DFT results

We ran r2SCAN on Ba2ZnF6 [No. 164] (+1.5% uniaxial strain along [0001]) and found that its mean electronic dielectric constant ε∞ is 2.568, its directionally averaged long-wavelength refractive index is 1.603 and its optical anisotropy Δn (ne − no) is -0.003.
We ran r2SCAN on tetragonal AgInSe2 (-4.5% uniaxial strain along [110]) (remark: without LO-TO splitting) and found that its maximum zone-center phonon frequency (no LO-TO splitting) is 210 cm⁻¹. In experiments on unstrained AgInSe2 (I-42d), the highest zone-centre phonon is 219 cm⁻¹ (single crystal, polarised far-infrared reflectivity at room temperature).
We ran r2SCAN on L12 Pd3Sn [Pm-3m] (+2% biaxial strain in the (110) plane) and found that its lowest optical phonon frequency at Γ (imaginary shown as negative) is 90.94 cm⁻¹.
When Zn2STe [P3m1] (+1.2% biaxial strain in the (11-20) plane) is calculated with r2SCAN, the strain energy Es is 2.443 meV atom⁻¹ and the ⟨σ∥⟩ (tension positive) is 1.351 GPa.
When SrI2 [No. 166] is calculated with GW (G₀W₀@PBE), the theoretical energy band gap is 5.70 eV.
We ran HSE06 on YScIn2N4 [No. 139] (at 16 GPa) and found that its lowest optical phonon frequency at Γ (imaginary shown as negative) is 144.8 cm⁻¹.
We ran r2SCAN+D4 on RbKH2Cl4 [No. 97] and found that its low-frequency dielectric constant is 8.1.
We ran MACE-MPA-0 (machine-learned potential) on Pt2IrAg [No. 47] (remark: without LO-TO splitting) and found that its maximum zone-center phonon frequency (no LO-TO splitting) is 156 cm⁻¹.